Simulation summary

a Pourbaix diagram (r²SCAN+rVV10, with tabulated energies of ions and oxides) predicts that BaBiPt (P-6m2) (pH: 7) has a Pourbaix decomposition energy at pH 7 and 1.23 V of 3.09 eV atom⁻¹, a proportion of atoms other than O and H forming aqueous or gaseous species at 1.23 V and pH 7 of 33 % and a volume ratio of oxygen-containing solid products to the parent phase at pH 7 and 1.23 V of 0.7.
r²SCAN+rVV10 predicts that AsKP2S6 (P21) has a calculated bandgap energy of 2.27 eV.
DD-r²SCANH with spin-orbit coupling predicts that CsHg2ScCl6 (C2/m) has a calculated bandgap energy of 4.34 eV.
crystal optics for second-harmonic generation (r²SCAN's bands, shifted to HSE06's gap) gives Sr2H2(BH4)I (R3m) (wavelength: 1064) a Δn at 1064 nm of 0.049 and a shortest phase-matching SHG output wavelength of 484 nm.